Computed values

LaFe9Al2 in P4/mbm; r²SCAN; calculated bandgap energy 0.00 eV
C$_{14}$H$_5$AsO$_5$S$_2$W in P$\bar{1}$, triclinic; r²SCAN+rVV10; calculated bandgap energy 1.74 eV
C$_{10}$H$_{10}$HgI$_2$N$_4$ in P$\bar{1}$, triclinic; HSE06; calculated bandgap energy 2.36 eV
CsC$_2$N$_7$O$_6$ in P$\bar{1}$, triclinic; r²SCAN; calculated bandgap energy 2.60 eV
In2O3 in C2/m; r²SCAN; calculated bandgap energy 1.56 eV; vs lab value: In2O3 (Ia-3): band gap 2.93 eV (single crystal, photoelectron spectroscopy)
Rb$_3$Y$_3$PuS$_8$ in R$\bar{3}$m, rhombohedral; r²SCAN+rVV10; calculated bandgap energy 0.85 eV
Ba$_3$InCmS$_6$ in R$\bar{3}$c, rhombohedral; r²SCAN+rVV10; calculated bandgap energy 2.76 eV
CsGeP in P63mc; HSE06; calculated bandgap energy 0.77 eV
CsGd$_2$CuTeS$_3$ in Cmcm, orthorhombic; HSE06; calculated bandgap energy 2.12 eV
U$_2$Co$_3$Si in P6$_3$/mmc, hexagonal; r²SCAN; calculated bandgap energy 0.00 eV
PbTcO$_4$Cl in Pmn2$_1$, orthorhombic; HSE06; calculated bandgap energy 3.74 eV
C$_{13}$H$_8$Br$_3$NO in P$\bar{1}$, triclinic; HSE06; calculated bandgap energy 2.88 eV
L21 Fe$_2$NbGa; r²SCAN; calculated bandgap energy 0.00 eV
(C$_4$H$_4$N$_2$)(C$_6$H$_2$O$_2$F$_4$) in P$\bar{1}$, triclinic; HSE06; calculated bandgap energy 2.86 eV
Rb$_3$AgTe$_2$ in R$\bar{3}$c, rhombohedral; r²SCAN+rVV10; calculated bandgap energy 2.30 eV
LaNb8O14 in Pbam; HSE06; calculated bandgap energy 0.00 eV
Cs$_3$Mg$_2$Br$_5$Cl$_2$ in I4/mmm, tetragonal; HSE06; calculated bandgap energy 4.63 eV
vanadium(III) metaphosphate in P2$_1$2$_1$2$_1$, orthorhombic; r²SCAN+U; calculated bandgap energy 1.70 eV
Ca3BiP in P21/m; r²SCAN+rVV10; calculated bandgap energy 0.63 eV
Sm10Au3As8O10 in I4/m; r²SCAN (remark: 4f levels left out); calculated bandgap energy 0.00 eV
CsO2 in C2/m; HSE06; calculated bandgap energy 2.07 eV
Fe5B3 in I4/mcm; r²SCAN; calculated bandgap energy 0.00 eV
LiCuSbO$_4$ in Imma, orthorhombic; HSE06; calculated bandgap energy 3.34 eV
Ba$_2$GeSe$_4$ in P2$_1$/m, monoclinic; HSE06; calculated bandgap energy 2.35 eV